{"compound": "rhombohedral S", "space_group": "R-3", "system": "pressurized to 1.5 GPa", "method": "r2SCAN+D3(BJ)", "cell volume per atom [Å3/atom]": 21.2, "measured": "S (R-3) at ambient pressure: volume = 24.10 Å³/atom (diffraction)"}
{"compound": "Au2HgGeS3Se", "space_group": "Cm", "method": "AM05", "remark": "doubtful: the gap is so narrow that the bands may be inverted", "harmonic average of the effective mass of holes over crystal directions [m_0]": 0.408}
{"compound": "tetragonal VZnGa2", "space_group": "I-4m2", "system": "uniaxially strained by +1.2% along [001]", "method": "PET-MAD-S 1.6 (machine-learned potential)", "elastic strain energy [meV/atom]": 1.349, "uniaxial stress (tension positive) [GPa]": 2.430}
{"compound": "monoclinic C21H12OSe2", "space_group": "P2/c", "method": "r2SCAN+D3(BJ)", "E_form [eV per atom]": 0.01}
{"compound": "orthorhombic MnFe5Pt6", "space_group": "Cmmm", "method": "GGA-PBEsol", "remark": "not the ground state", "cell volume per atom [Å3/atom]": 13.5}
{"compound": "trigonal InGa3P4", "space_group": "P3m1", "system": "(10-10) in-plane biaxial strain of -2%", "method": "GFN1-xTB (tight binding)", "elastic strain energy [meV/atom]": 8.580, "average in-plane stress (σxx + σyy)/2 (tensile > 0) [GPa]": -3.040}
{"compound": "MgHg3S4", "space_group": "R3m", "method": "GW (G₀W₀@HSE06)", "calculated energy gap [eV]": 1.05}
{"compound": "TiHfIn", "space_group": "P4/nmm", "method": "WC", "density of states within about 0.2 eV of the Fermi energy [states/eV per atom]": 1.017}